When Eu2ZnGe2OS6 [P-421m] is calculated with DFT-LDA, the volume per atom is 21 Å^3/atom.
We ran rVV10 on EuCdGeS4 [#40] and found that its lattice constant a is 10.192 Å, its b lattice parameter is 10.137 Å and its cell length c is 6.540 Å.
When Eu3Sb4S9 [Pnma] (on the r2SCAN structure) is calculated with r2SCAN+U, with Eu²⁺ and U = 5 eV, the theoretical band gap E_g is 0.7 eV.
When bismuth telluride iodide (BiTeI) [#156] is calculated with r2SCAN meta-GGA, the heat of formation is -0.4 eV/atom. As measured, it has a formation enthalpy of -82.58 kJ/mol (298 K, EMF data of Aliev and Babanly 2008).
When cadmium silicon phosphide (CdSiP2) [#122] is calculated with DFT-LDA, the isotropic shear modulus is 42.8 GPa, the E_iso is 110 GPa, the isotropic Poisson ratio ν is 0.291, the C11 is 131 GPa, the C12 is 66.1 GPa and the C13 is 70.8 GPa.
We ran HSE06+D3 on cyanospinel potassium tetracyanocadmate and found that its theoretical min. direct gap is 7.77 eV.
When Ba2BiInSe5 [#36] is calculated with RPBE, the volume per atom is 33 Å^3/atom. Measurements on it find a volume of 30.29 Å³/atom (293 K, diffraction).
We ran rVV10 on table salt (NaCl) and found that its isotropic shear modulus is 16.6 GPa, its E_iso is 41.7 GPa, its isotropic Poisson ratio ν is 0.260, its C11 is 62.1 GPa, its C12 is 12.4 GPa and its C13 is 12.4 GPa. Measurements on it find a shear modulus of 14.9 GPa (halite, isotropic polycrystal average), a Young's modulus of 40 GPa (rock salt), a Poisson's ratio of 0.252 (rock salt, 295 K, Hill average of measured single-crystal constants, ultrasonic pulse), a C11 of 49 GPa (rock salt) and a C12 of 12.3 GPa (rock-salt, single crystal, 293 K).
We ran r2SCAN meta-GGA on indium(III) antimonide (InSb) and found that its compression modulus is 43 GPa. Experimentally, it has a bulk modulus of 48.3 GPa (zincblende).
We ran r2SCANh on Tl4PbTe3 [#140] and found that its volume per atom is 33 Å^3/atom. When it is measured, the volume is 31.96 Å³/atom (diffraction).
We ran HSE06+D3 on Ba2BiFeS5 [#62] (remark: in its own antiferromagnetic order) and found that its total magnetic moment per atom is 0.0 Bohr magnetons per atom.
We ran PBE+D3 on δ′-LiAl3 [Pm-3m] and found that its volume per atom is 16 Å^3/atom.
When potassium metasilicate (K2SiO3) [#14] is calculated with r2SCAN+rVV10, the lattice constant a is 6.233 Å, the b lattice parameter is 12.652 Å, the cell length c is 15.663 Å and the beta is 107.47 degrees.
We ran BLYP on scheelite-type NaIO4 [I41/a] and found that its lattice constant a is 5.481 Å and its cell length c is 12.645 Å. Measurements on it find a = 5.331, c = 11.954 Å (tetragonal).
When hcp Y [P63/mmc] is calculated with r2SCAN meta-GGA, the lattice constant a is 3.641 Å and the cell length c is 5.879 Å. In the lab, Y (P63/mmc) shows a = 3.648, c = 5.732 Å (literature value to which the La-Y film series was scaled).
We ran vdW-DF2 on bcc lithium metal and found that its volume per atom is 20 Å^3/atom. Experiment gives it a volume of 21.05 Å³/atom (20 K, diffraction).